Calculated properties

Formula & Space group & Case & measured & Theory & VBM depth below vacuum [eV] \\
\hline
bismuth iodide & P-31m & freestanding sheet, 1L & BiI3 (R-3): ionisation energy 6.3 eV (film, ultraviolet photoelectron spectroscopy) & LDA & 6.7 \\